Task: estimate the M08-SO result for CSe2 in P42/mnm.
Answer: calculated band gap 5.2 eV

Q: What does HSE06 hybrid DFT give for red lead in P2₁/c?
A: The calculated band gap is 2.7 eV.
In experiments on Pb3O4 (P42/mbc), the band gap is 2.1 eV (powder, optical).

Task: estimate the HSE06 hybrid DFT result for Y2AsTe in R-3m.
Answer: calculated band gap 0.0 eV

Task: estimate the HSE06+D3 result for C₁₂H₁₂Sb₂S₂ in P-1 (at 3 GPa).
Answer: calculated band gap 1.7 eV

Task: estimate the TASK result for In₂Ga₂PAs₃ in Cmm2.
Answer: calculated band gap 1.1 eV

Q: What does HSE06 hybrid DFT give for Ca₂Ni₂Cu in Immm?
A: The calculated band gap is 0.0 eV.

Task: estimate the HSE06+D3 result for bromoform (CHBr₃) in P6₃ (at 4 GPa).
Answer: calculated band gap 4.7 eV

Q: What does CAM-B3LYP give for CsLaPbF6 in P3 (P3 order with 60% unlike pairs)?
A: The calculated band gap is 9.7 eV.

Task: estimate the HSE06 hybrid DFT result for Ce2MoO6 in I-42m (remark: doubtful).
Answer: calculated band gap 0.9 eV

Q: What does r²SCAN+D3(BJ) give for C₄H₁₁NO₂Se in Pmn2₁?
A: The calculated band gap is 4.5 eV.

Q: What does HSE06+D3 give for C₆H₁₂ in P2₁/c (at 2 GPa)?
A: The calculated band gap is 8.3 eV.

Task: estimate the HSE06 hybrid DFT result for SrPdCuGe₂ in I-4m2.
Answer: calculated band gap 0.0 eV